Simulation summary

Q: What does HSE06 give for manganese telluride (MnTe) (space group P6₃/mmc) (remark: not the ground state)?
A: The calculated E_gap is 0.00 eV.
As measured, MnTe (P63/mmc) has a band gap of 1.3 eV (roughly, an indirect gap, at liquid-helium temperature, on a bulk sample).

Task: estimate the LDA result for Ti6InBi (space group P-6m2) (remark: doubtful: it includes the strain energy of another functional's geometry).
Answer: mixing energy relative to Ti₃In and Ti₃Bi in the P63/mmc structure -6.159 meV per atom

Task: estimate the r2SCAN result for PtRu₃La₂ (space group R3̄m) (on the lattice of La2Ru3Co) (remark: without LO-TO splitting).
Answer: highest phonon wavenumber at q = 0 (without LO–TO splitting) 240 cm⁻¹

Task: estimate the PBEsol result for La₃GeS₂ (space group P3̄m1).
Answer: resistivity ρ at 300 K 54.8 micro-ohm cm

Q: What does PBEsol give for alpha-V2O5 (space group Pmmn) (+4.5% uniaxial strain along [010])?
A: The elastic strain energy is 8.418 meV per atom and the stress along the uniaxial loading direction (positive for tension) is 4.935 GPa.

Task: estimate the vdW-DF-cx result for Zn₃Hg₂CdTe₆ (space group P3m1).
Answer: formation enthalpy -0.23 eV per atom

Q: What does r2SCAN give for stannite SnHgCu₂Se₄ (space group I4̄2m) (+0.5% uniaxial strain along [110])?
A: The lowest zone-center optical phonon frequency (negative if imaginary) is 35.77 cm⁻¹.

Q: What does r2SCAN give for Zn₃BeS₄ (space group R3m) (+2.4% uniaxial strain along [1-100], other dimensions held)?
A: The average distance from each atom to its closest neighbor is 2.257 Å, the shortest Zn–neighbor distance in the first coordination shell is 2.321 Å and the largest Zn–ligand distance in the first coordination shell is 2.340 Å.